formula; space group; theory; average volume per atom [Å^3/atom]; experiment
MoF3; Pm-3m, no. 221; r2SCAN+U; 17.4; volume 14.81 Å³/atom (diffraction)